Calculated properties

* dinickel boride (I4/mcm, #140): DFT-r2SCAN V/N 8.5 A^3/atom [experimental value: volume 8.82 Å³/atom (diffraction)]
* Au (Fm-3m), (001) surface, 10.3 Å film: rSCAN DOS within ~0.2 eV of E_F 0.251 states/eV per atom
* B1 lanthanum monotelluride (110) surface, 6.8 Å slab: DFT (LDA) (remark: doubtful) DOS within ~0.2 eV of E_F 0.657 states/eV per atom
* CdMnTe2 (Cm, #8), neutral vacant Te site (next to 3 Cd and 1 Mn), vs. pure elements, 32 atoms/cell: PET-OMat-S (machine-learned potential) formation energy 2.58 eV
* scandium orthotantalate (I-4m2, #119), N substitutional on O (next to 1 Sc and 2 Ta), 1 in every 20 substituted: revPBE total magnetization of the cell 1 Bohr magnetons, max. atomic spin moment m_s 0.639 Bohr magnetons
* ZrTiSe3Te (Pm, #6), two-dimensional (2D) nanosheet, 2 ML: PBE+D3(BJ) energy of cleavage 0.53 J m-2
* CdZnCl2Br2 (Cm, #8): SCAN hole conductivity effective mass (directional harmonic mean) 1.113 m_e
* Hg3ZnSe2TeS (Pm, #6): WC (remark: doubtful: it includes the strain energy of another functional's geometry) heat of formation -0.23 eV per atom
* TiTaSi4 (P21/m), neutral Si vacancy (site 4 of 4), 24-atom cell: DFT-r2SCAN mean outward displacement of first-shell atoms from the defect site -0.019 angstrom, maximum host-atom displacement Δr_max 0.127 angstrom
* CsBaI3 (100) surface (Pnma, #62), 9.1 Å slab: DFT-PBEsol surface energy per unit area 0.12 J m-2
* In2Al2As3P (Fmm2, #42), Hg substitutional on In, 10% Hg substitution: DFT (LDA) (remark: doubtful) total magnetization of the cell 0.451 Bohr magnetons, max. atomic spin moment m_s 0.098 Bohr magnetons
* Fe4Ni (001) surface (I4/mmm, #139), 14.2 Å slab: DFT-PBE average distance from each atom to its closest neighbor 2.443 angstrom, slab thickness between the outermost nuclei 12.64 angstrom, closest atom–atom distance 2.413 angstrom
* lonsdaleite (carbon), (10-11) surface plane, film thickness: 12.5 Å, termination: H: DFT-PBE distance between the slab's top and bottom atomic planes, not counting H 12.48 angstrom, shortest distance between non-H atoms 1.528 angstrom
* ditantalum pentoxide (100) surface (Cmmm, #65), 3.9 Å slab: DFT-PBEsol (remark: doubtful: it includes the strain energy of another functional's geometry) surface energy per unit area 0.64 J m-2
* CdZn2S2Se (100) surface (I-4m2, #119), 4.0 Å slab: PBEsol+D3(BJ) (remark: doubtful: it includes the strain energy of another functional's geometry) surface energy per unit area 0.58 J m-2
* Hg2As3I (C2/c, #15): DFT-PBE wavenumber of the lowest-lying optical phonon at the Brillouin zone centre (negative if imaginary) 25.16 cm⁻¹
* Sc5Si3 (P63/mcm, #193), Ti substitutional on Sc (8-fold site), 10% Ti substitution: revPBE (remark: doubtful: the average over energy may be far from the value at the Fermi level itself, and can even change the other way) DOS within ~0.4 eV of E_F 0.773 states/eV per atom
* Ni3Zn2O8 (P63mc), P substituting for O (next to 3 Ni), 1 in 16: DFT-PBE (remark: doubtful: the moment doesn't fit the electron count, so bands are partly filled on this k-mesh) calculated energy separation between the highest filled and lowest empty states 0.000 eV
* BaHgPb (001) surface (C2/m, #12), 18.3 Å slab: DFT-PBEsol work function 2.85 eV
* MgCd3SSe3 (R3m, #160): RPBE (remark: doubtful: it includes the strain energy of another functional's geometry) heat of formation -0.75 eV per atom
* Ge4SnSiN8 (R3m, #160): DFT-PBE ε(0) 17.7
* TiW (Cmmm), (010) surface, 9.0 Å film: EAM (force field) surface energy per unit area 1.93 J m-2
* ordered Rb0.5Na0.5F (110) surface (P4/mmm, #123), 7.9 Å slab: HSE06@PBE calculated direct gap E_g,dir 6.330 eV
* AuCuIn8 (C222), (010) surface, 17.9 Å film: DFT-PBEsol surface energy per unit area 0.52 J m-2
* schiavinatoite (BNbO4), neutral vacant O site, supercell size: 36 atoms: optB86b-vdW calculated widest DOS gap near the Fermi level E_F 1.789 eV, calculated energy separation between the highest filled and lowest empty states 0.418 eV
* D019 Ti3Sn (P63/mmc), (0001) surface, 4.7 Å film: DFT-PBEsol surface energy per unit area 1.69 J m-2
* WV3S4Te4 (P3m1, #156), I substitutional on Te (site 3 of 4), 6.25% I substitution: rVV10 a 3.389 angstrom, unit-cell edge length c 26.45 angstrom, avg. dopant–NN distance (3 neighbors) 2.706 angstrom, per-atom volume change ΔV/V_0 0.240 %
* FeW3 (110) surface (Fm-3m, #225), 6.5 Å slab: DFT-PBEsol DOS within ~0.2 eV of E_F 0.990 states/eV per atom, near-E_F spin polarization 2.23 %, max. atomic spin moment m_s 1.994 Bohr magnetons
* ZrSn2SSe5 (P3m1, #156), In substitutional on Sn (site 2 of 2), 1 in every 8 substituted: PET-OMat-S+D3(BJ) (machine-learned potential) substitutional energy 0.42 eV
* TaNb2P3 (010) surface (Cc, #9), 7.0 Å slab: WC calculated band gap 0.00 eV
* SiO2, (0001) film, about 7 Å thick, with S for the outermost O: PBE+D3(BJ) valence band maximum below the vacuum level 7.15 eV
* Ca2MgPdZn (Imm2, #44): PET-MAD-S 1.6 (machine-learned potential) wavenumber of the lowest-lying optical phonon at the Brillouin zone centre (negative if imaginary) 87.41 cm⁻¹